{"formula": "ZrNCl", "sg": "R-3m, no. 166", "experiment": "band gap 3.0 eV", "xc": "HSEsol", "calculated bandgap energy [eV]": 2.73}
{"formula": "Na3N", "sg": "P6/mmm", "case": "O substituting for N, 1 in 8", "xc": "DFT (PBEsol)", "cell parameter a [angstrom]": 4.421, "lattice parameter c [angstrom]": 4.718, "average distance from the dopant site to its 8 nearest neighbors [angstrom]": 2.523, "atomic volume change ΔΩ/Ω_0 [%]": -0.389}
{"formula": "Ga2PAs(1 1 0) slab", "sg": "Pmc21, no. 26", "case": "d_slab = 6.9 Å", "experiment": "bulk GaP0.5As0.5 (alloy, F-43m): band gap 2.05 eV", "xc": "GLLB-SC", "calculated bandgap energy [eV]": 2.23}
{"formula": "W2Mo2SeS7", "sg": "Cm", "xc": "GFN1-xTB (tight binding)", "calculated widest band gap in the vicinity of the Fermi level [eV]": 0.817, "calculated gap between the highest occupied and lowest unoccupied levels [eV]": 0.817}
{"formula": "RuCoPtNi(1 1 0) slab", "sg": "P4mm, no. 99", "case": "d_slab = 3.7 Å", "xc": "r2SCAN meta-GGA", "remark": "doubtful", "work function φ [eV]": 5.00}
{"formula": "Sb4Se3Te3", "sg": "Cm, no. 8", "case": "isolated sheet, layer count 1", "experiment": "bulk Sb2Se1.5Te1.5 (alloy): optical gap 0.09 eV (optical properties)", "xc": "r2SCAN+D3(BJ)", "calculated bandgap energy [eV]": 0.80}
{"formula": "PdNi(0 0 1) slab", "sg": "C2/m, no. 12", "case": "d_slab = 4.3 Å", "xc": "DFT (PBEsol)", "calculated bandgap energy [eV]": 0.00}
{"formula": "C", "case": "substitutional F dopant (FC) in a sheet, 1 in every 32 substituted", "xc": "DFT (PBE)", "remark": "doubtful", "total magnetization of the cell [μB]": 0.333, "highest spin moment of any atom [μB]": 0.038}
{"formula": "Al8Te2Se3S3", "sg": "P3m1, no. 156", "xc": "PBE+D3(BJ)+SOC", "ΔH_f [eV per atom]": -0.61}
{"formula": "ZrSn3Se8", "sg": "P-3m1, no. 164", "xc": "r2SCAN+D3(BJ)", "m_e* [m₀]": 0.44}
{"formula": "rock-salt LiCl", "sg": "Fm-3m, no. 225", "experiment": "band gap 9.5 eV (rock-salt, approximate)", "xc": "GW (G0W0 from PBE)", "calculated bandgap energy [eV]": 9.03}
{"formula": "KSbO3(11-20) slab", "sg": "R-3, no. 148", "case": "d_slab = 10.8 Å", "xc": "DFT (PBE)", "calculated minimum direct energy gap [eV]": 2.401}
{"formula": "ZrCr3Al2C2", "sg": "P3m1, no. 156", "case": "substitutional vanadium on the Cr site (site 1 of 3), 1 in every 12 substituted", "xc": "DFT (PBEsol)", "remark": "doubtful", "near-Fermi-level density of states (DOS, window half-width ≈ 0.4 eV) [states/eV per atom]": 0.681, "total magnetization of the cell [μB]": 2.742, "highest spin moment of any atom [μB]": 0.651}
{"formula": "SnSiO4", "sg": "P2, no. 3", "case": "substitutional In on the Sn site (InSn) (site 2 of 2), 1 in every 6 substituted", "xc": "DFT (PBE)", "total magnetization of the cell [μB]": 1, "highest spin moment of any atom [μB]": 0.155}
{"formula": "SnSSe", "sg": "P3m1, no. 156", "xc": "revPBE+D3(BJ)", "V/N [Å^3/atom]": 23.5}
{"formula": "WSSe", "sg": "P-3m1, no. 164", "experiment": "WSSe (alloy, P63/mmc): optical gap 1.77 eV (1 layer, micro-photoluminescence peak)", "xc": "DFT (PBE)", "calculated minimum direct energy gap [eV]": 1.722}
{"formula": "AlCu", "sg": "P4/mmm, no. 123", "xc": "WC", "near-Fermi-level density of states (DOS, window half-width ≈ 0.4 eV) [states/eV per atom]": 0.317, "orientationally averaged unscreened plasma frequency [eV]": 8.435, "intraband plasma energy for polarisation parallel to the basal plane [eV]": 7.822, "c-axis Drude plasma frequency [eV]": 9.544, "ρ_0λ averaged over transport directions [10⁻¹⁶ Ω m²]": 7.649, "ρλ perpendicular to the c-axis [10⁻¹⁶ Ω m²]": 8.817}
{"formula": "SnBiSbTe4", "sg": "R3m, no. 160", "xc": "HSE06 hybrid DFT", "calculated minimum direct energy gap [eV]": 0.510}
{"formula": "Rb2AgSbI6", "sg": "P4/mmm, no. 123", "xc": "PET-MAD-S 1.6 (machine-learned potential)", "K_0 [GPa]": 18}
{"formula": "rock-salt ZrC(0 0 1) slab", "sg": "Fm-3m, no. 225", "case": "d_slab = 14.0 Å", "experiment": "ZrC (Fm-3m): work function 3.8 eV", "xc": "DFT-LDA", "work function φ [eV]": 4.48}
{"formula": "MgCr2Se4", "sg": "Fd-3m", "xc": "PET-OMat-S (machine-learned potential)", "ΔH_f [eV per atom]": -0.74}
{"formula": "PdNi2", "sg": "C2/c, no. 15", "xc": "vdW-DF", "near-Fermi-level density of states (DOS, window half-width ≈ 0.2 eV) [states/eV per atom]": 1.586, "DOS spin polarization near E_F [%]": -80.57, "highest spin moment of any atom [μB]": 0.716}
{"formula": "InBP2(11-20) slab", "sg": "R3m, no. 160", "case": "d_slab = 7.4 Å", "xc": "WC", "conduction band minimum below the vacuum level [eV]": 4.39}
{"formula": "Si2N2O", "sg": "Cmc21", "case": "(110) surface, 14.2 Å film", "xc": "PBE+D2", "conduction band minimum below the vacuum level [eV]": 3.01}
{"formula": "Cd3ZnS4", "sg": "P-43m", "case": "neutral S vacancy, 32-atom cell, from the pure elements", "xc": "r2SCAN meta-GGA", "ΔE_f [eV]": 2.85}
{"formula": "Mg2HfSnO6", "sg": "R3", "xc": "DFT (PBEsol)", "remark": "doubtful", "hole eff. mass (directional harmonic avg.) [m₀]": 2.058}
{"formula": "WMo2", "sg": "C2/m", "case": "Nb substituting for Mo (next to 4 Mo and 4 W), 1 in 24", "xc": "PET-OMat-S (machine-learned potential)", "substitutional energy [eV]": -0.28}
{"formula": "InAl3N4", "sg": "P3m1, no. 156", "case": "neutral N monovacancy (VN) (site 1 of 4), 32-atom simulation cell", "xc": "revPBE+D3(BJ)", "remark": "doubtful", "calculated widest band gap in the vicinity of the Fermi level [eV]": 1.490}
{"formula": "GeSiO4(0 0 1) slab", "sg": "P21/c, no. 14", "case": "d_slab = 9.4 Å", "xc": "vdW-DF-cx", "calculated minimum direct energy gap [eV]": 2.470}
{"formula": "GeSiN2O", "sg": "Cc, no. 9", "case": "substitutional H on the O site (HO), 1 in every 6 substituted", "xc": "SevenNet-l3i5 (machine-learned potential)", "substitutional energy [eV]": 4.30}
{"formula": "In5AlN6", "sg": "P3m1, no. 156", "case": "neutral N monovacancy (VN) (site 6 of 6), 36-atom supercell, referenced to the pure elements", "xc": "PET-OMat-S (machine-learned potential)", "ΔE_f [eV]": 1.74}
{"formula": "Fe2GeSi", "sg": "P-6m2", "xc": "DFT (PBEsol)", "V/N [Å^3/atom]": 13.1}